| Formula | Symmetry | System | Theory | Remark | Result | experimental value |
|---|---|---|---|---|---|---|
| Hf₃Ti₇Ga₃Sb₃ | P6̄2m, hexagonal | - | r²SCAN | - | lattice parameter a 7.963 Å; lattice constant c 5.347 Å | - |
| Zr₂RuGe₂ | P4/mbm, tetragonal | neutral interstitial Ru (Ruᵢ), 30-atom cell, from the pure elements | PET-MAD-S 1.6 (machine-learned potential) | - | formation energy 0.55 eV | - |
| V₃GaC₂ | P6₃/mmc, hexagonal | neutral Ga-site vacancy (v_Ga), 48-atom cell, from the pure elements | HSE06 | doubtful: it includes the strain energy of another functional's geometry | formation energy 2.41 eV | - |
| Cd₂Hg₂SSe₃ | P3m1, trigonal | neutral S on the Se site (SSe) (site 1 of 3), 32-atom cell | r²SCAN | - | mean radial shift ⟨Δr⟩ of the defect's first neighbours (negative if inward) -0.081 Å; maximum host-atom displacement Δr_max 0.123 Å | - |
| Hf2CrN3 | I4/mmm | (001) surface, 13.1 Å film | PBEsol | - | average DOS within approximately ±0.2 eV of the Fermi level 0.353 states/eV per atom; spin polarization around the Fermi energy 7.34 %; maximum site-projected spin moment 2.333 μ_B | - |
| SrInB₂O₆ | R3̄, rhombohedral | Cd on the In site (CdIn), 1 in 4 | HSE06 | - | energy of substitution 3.35 eV | - |
| Sn₄AsSeS₂ | P2/m, monoclinic | neutral S-site vacancy (VS) (site 1 of 2), 32-atom cell | r2SCAN+rVV10 | - | average DOS within approximately ±0.4 eV of the Fermi level 0.291 states/eV per atom | - |
| TiCoNiZn | I4̄m2, tetragonal | (100)-oriented surface, 7.7 Å film | SCAN+rVV10 | doubtful: it includes the strain energy of another functional's geometry | surface formation energy 2.65 J/m^2 | - |
| Li₄ScIn₃Te₈ | C2/m, monoclinic | - | PET-OMAD-S (machine-learned potential) | - | formation energy from the elements -0.67 eV per atom | - |
| SiSSe | P2₁/c, monoclinic | two-dimensional (2D) nanosheet, 1 layer | r2SCAN+D3(BJ) | - | conduction band minimum below the vacuum level 3.18 eV | - |
| Ca₂Pt₄Al₃Si | P4̄m2, tetragonal | Ga on the Al site (GaAl) (5-fold site), 1 in 12 | PBEsol | - | average DOS within approximately ±0.4 eV of the Fermi level 0.462 states/eV per atom | - |
| Pd₂Sn₂Te₇Se | P1, triclinic | - | r²SCAN | doubtful: it includes the strain energy of another functional's geometry | formation energy from the elements -0.16 eV per atom | - |
| cubic Laves phase CeNi₂ | - | Pt on the Ni site (PtNi), 1 in 16 | r²SCAN | - | average DOS within approximately ±0.4 eV of the Fermi level 2.078 states/eV per atom | - |
| Fe₇Ga | I4/mmm, tetragonal | neutral Ga-site vacancy (VGa), 32-atom cell | r²SCAN | - | mean radial shift ⟨Δr⟩ of the defect's first neighbours (negative if inward) -0.136 Å; maximum host-atom displacement Δr_max 0.136 Å | - |
| In₆AsSb₅ | P4mm, tetragonal | Cd on the In site (CdIn) (next to 2 In and 8 Sb), 1 in 12 | r²SCAN | doubtful: the result may have an error that comes from the set-up or the analysis | avg. dopant–NN distance (10 neighbors) 3.326 Å | - |
| orthorhombic BiCrO₃ | - | - | SOGGA | not the ground state | maximum site-projected spin moment 2.759 μ_B | BiCrO3 (monoclinic distorted perovskite, C2/c): ordered moment 2.55 μB (powder, for Cr, neutron diffraction) |
| CaLaPd₄Ga₂ | - | (112̄0)-oriented film, about 9 Å thick, with Ba for the outermost Ca | PBEsol | - | mean nearest-neighbour distance 2.648 Å; geometric thickness (center to center of the outermost atoms) 7.665 Å; distance from a substituent to the closest unsubstituted atom of the slab 3.172 Å | - |
| FePt2Ni | P4/mmm | Co substituting for Fe, 1 in 8 | PBEsol | - | average DOS within approximately ±0.4 eV of the Fermi level 0.990 states/eV per atom; spin polarization around the Fermi energy -49.56 %; total magnetization of the cell 36.2 μ_B; maximum site-projected spin moment 3.166 μ_B | - |
| Ir2PdSi2 | P4/mbm | (100) surface, 7.0 Å film | HSEsol+SOC | - | computed bandgap energy 0.00 eV | - |
| Sc₄RuCu₂Ga | R3̄m, rhombohedral | (101̄0)-oriented surface, 3.9 Å film | r²SCAN | - | average DOS within approximately ±0.2 eV of the Fermi level 0.808 states/eV per atom | - |
| Co4PtNi4 | I4/mmm | (110) surface, 15.9 Å film | PET-OMat-S (machine-learned potential) | - | surface formation energy 2.67 J/m^2 | - |
| Hf₂VS₃Se₃ | P1, triclinic | neutral Se-site vacancy (v_Se) (site 2 of 3), 36-atom cell | r2SCAN+D3(BJ) | - | average DOS within approximately ±0.4 eV of the Fermi level 0.203 states/eV per atom; spin polarization around the Fermi energy 95.29 %; total magnetization of the cell 6 μ_B; maximum site-projected spin moment 1.850 μ_B | - |
| Y2TaNbO8 | C2 | - | r²SCAN | - | harmonic mean of the directional hole effective masses 1.823 m_e | - |
| Ca4Y3ScTe8 | R-3m | - | HSE06 | - | average DOS within approximately ±0.4 eV of the Fermi level 0.410 states/eV per atom | - |
| Cs2Fe4SbP3 | Amm2 | - | HISS | doubtful: it includes the strain energy of another functional's geometry | mixing enthalpy with respect to I4/mmm CsFe₂P₂ and I4/mmm CsFe₂Sb₂ 233.3 meV per atom | - |
| alpha-NiMoO₄ | - | N on the O site (NO) (site 3 of 5), 6.25% N | r²SCAN | - | lattice parameter a 9.472 Å; lattice constant b 8.739 Å; lattice constant c 7.645 Å; avg. dopant–NN distance (4 neighbors) 2.048 Å; relative change in mean atomic volume -0.698 % | - |
| Mg₃Y₃Zn₂Al | P31m, trigonal | - | r²SCAN | - | lattice parameter a 7.640 Å; lattice constant c 4.110 Å | - |
| In₂PAs | Cc, monoclinic | neutral P-site vacancy (VP) (site 2 of 2), 32-atom cell, from the pure elements | LDA | doubtful: it includes the strain energy of another functional's geometry | formation energy 2.65 eV | - |
| Hf₃ZrCo₂ | Pmc2₁, orthorhombic | (110)-oriented surface, 7.6 Å film | HISS | doubtful: it includes the strain energy of another functional's geometry | surface formation energy 2.40 J/m^2 | - |
| Ta2Co6B | Fm-3m | (111) surface, 12.7 Å film | PBEsol | - | average DOS within approximately ±0.2 eV of the Fermi level 0.627 states/eV per atom; spin polarization around the Fermi energy -46.53 %; maximum site-projected spin moment 0.328 μ_B | - |
| GaAlSb₂ | C222, orthorhombic | - | PBEsol | - | average DOS within approximately ±0.4 eV of the Fermi level 0.372 states/eV per atom | - |
| Hf₂FePtSb₂ | I4̄2d, tetragonal | neutral Pt on the Sb site (PtSb), 24-atom cell | r²SCAN | - | total magnetization of the cell 3 μ_B; maximum site-projected spin moment 1.969 μ_B | - |